Calculated properties

[DFT-HSE06] NiSi4Ti (R-3m), [11-20] axis strained uniaxially by +1.5%: calculated band gap = 0.00 eV
[DFT-HSE06] As4Ca2CsRb3Sr2 (Fmm2), 1.5 GPa: calculated band gap = 1.93 eV
[rVV10] Ag2Se4W (I-42m): calculated band gap = 0.98 eV
[rVV10] Ca2ScSe3 (Immm), on the lattice of Ca2LaSe3: calculated band gap = 0.00 eV
[DFT-HSE06] Cl3GaI2Na4 (Cm): calculated band gap = 4.18 eV
[DFT-PBEsol] Cd5MgS4Te2 (Cm): calculated band gap = 0.78 eV
[DFT-HSE06] AgCuSe4SiZn (I-4), +1% equibiaxial strain in (100): calculated band gap = 1.41 eV
[r²SCAN-L] PZr (R3m): calculated band gap = 0.00 eV
[DFT-HSE06] Lu4O4Se3 (Amm2) (remark: doubtful: the k-mesh, or the interpolation on it, may be too coarse): calculated band gap = 1.56 eV
[DFT-HSE06] O2Pb (Pnnm), 1.5 GPa: calculated band gap = 0.37 eV [experimental value: O2Pb (β, P42/mnm) at ambient pressure: optical gap = 1.7 eV]
[DFT-HSE06] tetragonal LaO4V: calculated band gap = 4.68 eV [experimental value: LaO4V (monoclinic monazite, P21/c): band gap = 3.4 eV (powder, 300 K, diffuse reflectance)]
[DFT-HSE06] zinc blende MgSe (F-43m), +1.5% equibiaxial strain in (111): calculated band gap = 3.44 eV [experimental value: unstrained MgSe (zincblende, F-43m): band gap = 4.0 eV]
[OFR2] F6NbV (I4/mmm) (remark: doubtful: the gap is so narrow that the bands may be crossed or inverted): calculated band gap = 0.12 eV
[r²SCAN+SOC] Nb4CN3 (P-3m1): calculated band gap = 0.00 eV
[DFT-HSE06] N3SrTi2 (Immm): calculated band gap = 0.00 eV
[r²SCAN+D3(BJ)] CuScZnZr (P4mm), using the ScZrAuZn cell parameters: calculated band gap = 0.00 eV
[HISS] AgBiSr (I41md): calculated band gap = 0.00 eV
[HSEsol+SOC] A15 W, +1% axial strain along [110] at fixed cross-section: calculated band gap = 0.00 eV [experimental value: unstrained W (β, Pm-3n): band gap = 0 eV (a metal, no gap)]
[DFT-HSE06] La2MgY (P4mm), -0.8% equibiaxial strain in (001): calculated band gap = 0.00 eV
[HSEsol] Cd2Hg2SeTe3 (Amm2): calculated band gap = 0.31 eV
[GW (G0W0@r²SCAN)] TiIrZnAl (F-43m): calculated band gap = 0.64 eV
[DFT-HSE06] Ba2Zn3 (Immm), on the lattice of Ca2Zn3: calculated band gap = 0.00 eV
[r²SCAN+D4] Br2Cl6I3Sb (P-1), 6 GPa: calculated band gap = 1.07 eV
[WC] AlAsGa2O7 (Cm), using the AlGa2PO7 cell parameters: calculated band gap = 3.44 eV
[PBE0] GaLiS2 (P-4m2): calculated band gap = 4.13 eV [experimental value: GaLiS2 (orthorhombic Pna21): band gap = 4.15 eV (single crystal, optical absorption)]
[DFT (LDA)] AuBa2 (Cmce): calculated band gap = 0.00 eV
[DFT-HSE06] Hg5SSe4 (I-4): calculated band gap = 0.00 eV
[MS2] Cs3F4Tl (R3m), -1% equibiaxial strain in (0001): calculated band gap = 4.15 eV
[SCAN0] GaAl5P3As3 (Pmm2), on the lattice of GaAl5P3Sb3: calculated band gap = 2.83 eV
[DFT-HSE06] Pd4Si3SnY2 (Amm2), using the Y2Mn4SnSi3 cell parameters: calculated band gap = 0.00 eV
[DFT-HSE06] Mg2N3Ta (C2/c): calculated band gap = 2.66 eV
[HSE03] MnP-type PdSi (Pnma), -3.6% biaxial strain in the (100) plane: calculated band gap = 0.00 eV [experimental value: unstrained PdSi (B31, Pnma): band gap = 0 eV (a metal, no gap)]